Calculated properties

Formula  Symmetry  Case  measured  Method  Remark  Result
AuSb2Sn2  C222, orthorhombic  uniaxial ε_[100] = -2.25%, ε_⊥ = 0  -  DFT (r2SCAN)  -  average nearest-neighbor distance 2.821 angstrom; smallest first-neighbour distance of antimony 2.820 angstrom; longest Sb bond length in the first coordination shell 3.068 angstrom
BeTe4Zn3  R3m, rhombohedral  -  -  PBE0  -  calculated band gap 3.2 eV
ordered Mg0.25Hg0.25Zn0.5  Fm-3m, cubic  in the unit cell of MgAuZn2  -  DFT (PBEsol)  -  density of electronic states g(E) within roughly 0.2 eV on either side of the Fermi level 0.282 states/eV per atom; average Fermi velocity 11.94 10⁵ m/s
Laves phase Bi2K  -  -  -  SevenNet-0 (machine-learned potential)  -  E_form -0.3 eV per atom
Cl6Cs2Pd  Fm-3m, cubic  -  -  PET-OMAD-S (machine-learned potential)  -  cell volume per atom 29 Å^3/atom
Br2Na2OTl2  I4/mmm, tetragonal  -  -  PBE+D3(BJ)  -  E_form -1.1 eV per atom
InSe  -  2D slab, ε_biax = -0.75% in plane  -  DFT (PBE)  -  calculated band gap 1.5 eV
PdTe2  Pbca, orthorhombic  P = 1 GPa  -  PET-MAD-S 1.6 (machine-learned potential)  -  relative enthalpy ΔH (vs. pyrite-type phase) 0.000 meV/atom
Ge2Sb2Se2Te3  Cm  +3% biaxial strain in the (001) plane  -  DFT (LDA)  -  average in-plane stress (tensile positive) 3.046 GPa
O8Ti2VW  Pmmm, orthorhombic  -  -  PW91  -  E_form -2.6 eV per atom
FeNi  Pm-3m, cubic  -  -  DFT (PBE)  doubtful: it includes the strain energy of another functional's geometry  E_form 0.1 eV per atom
HgO3Pb  R32, rhombohedral  (0001)-plane biaxial strain: +2%  -  DFT (PBEsol)  doubtful  density of electronic states g(E) within roughly 0.2 eV on either side of the Fermi level 0.166 states/eV per atom
NbO6PSr2  P4/mmm, tetragonal  -  -  SevenNet-l3i5 (machine-learned potential)  -  lowest optical-branch frequency at the BZ center (negative for an imaginary mode) -601.8 cm-1
ordered Ge0.25Si0.75  C2, monoclinic  -4.5% (001) biaxial strain, out-of-plane dimension fixed  Ge0.25Si0.75 (diamond-type random alloy, Fd-3m): highest zone-centre phonon = 502 cm⁻¹ (film, 300 K, Raman scattering)  DFT (PBEsol)  without LO-TO splitting  highest phonon wavenumber at q = 0 (without LO–TO splitting) 573 cm-1
TiVO4  I-4m2  at 12 GPa  -  DFT (PBEsol)  -  relative volume change -7.222 %
KNa2S3  Amm2, orthorhombic  -  -  DFT (PBE)  -  cell volume per atom 26 Å^3/atom
HfO2  P6422, hexagonal  -  HfO2 (P21/c): volume = 11.53 Å³/atom (diffraction)  DFT (PBE)  -  cell volume per atom 25 Å^3/atom
AsLiSe2  R-3m, rhombohedral  -  -  DFT (PBEsol)  -  elastic constant C33 69.83 GPa; elastic constant C44 27.54 GPa; Poisson's ratio (Hill) 0.227; longitudinal wave speed c_L in a polycrystal 4.273 km/s; transverse sound velocity v_t of the polycrystalline aggregate 2.539 km/s; θ_D^el 308.9 K
FeB3N4  P-6m2  at 1.5 GPa  -  vdW-DF-cx  -  density of electronic states g(E) within roughly 0.2 eV on either side of the Fermi level 0.154 states/eV per atom
HgLiO4P  Pnma, orthorhombic  -  -  revPBE  -  CBM effective mass 0.44 m0
B2Ba2CaO6  C2/m, monoclinic  (001)-plane biaxial strain: -3%  -  PET-OMAD-S (machine-learned potential)  -  E_strained − E_unstrained 15.88 meV/atom; average in-plane stress (tensile positive) -6.351 GPa
SeSn  Pm-3m, cubic  -  SeSn (Pnma): formation enthalpy = -0.46 eV/atom (298.15 K)  DFT (PBE)  -  E_form -0.2 eV per atom
PdNiGe2  P21/m  -  -  DFT (LDA)  -  cell volume per atom 14 Å^3/atom
ordered InTe0.5Se0.5  P4/mmm, tetragonal  -  -  DFT (PBEsol)  -  cell volume per atom 25 Å^3/atom
Se2Sn  -  2D slab, in the unit cell of ZrSe2  -  PBE0@PBE  -  calculated band gap 2.0 eV
C2MoSi  P3m1, trigonal  (0001)-plane biaxial strain: +1.6%  -  DFT (PBE)  -  density of electronic states g(E) within roughly 0.2 eV on either side of the Fermi level 0.303 states/eV per atom; average Fermi velocity 3.384 10⁵ m/s; E_strained − E_unstrained 8.015 meV/atom; average in-plane stress (tensile positive) 6.577 GPa
ordered HfGe0.5Si0.5O4  Pmmm, orthorhombic  -  -  SevenNet-l3i5 (machine-learned potential)  -  B_0 229 GPa
AlBaFS2  P4/mmm, tetragonal  -  -  DFT (PBEsol)  -  elastic constant C44 67.90 GPa
AlCNi3  Pm-3m  -1.5% biaxial strain in the (001) plane  -  DFT (PBE)  -  cell volume per atom 11 Å^3/atom
BiLiO3  R-3c, rhombohedral  -  -  DFT (PBEsol)  doubtful  harmonic mean of the directional hole effective masses 2.628 m0
Li2TaNbO6  R3  +3% biaxial strain in the (0001) plane  -  DFT (PBE)  -  cell volume per atom 12 Å^3/atom
Al2CoTi  I4/mmm, tetragonal  -  -  SevenNet-0 (machine-learned potential)  -  E_form -0.4 eV per atom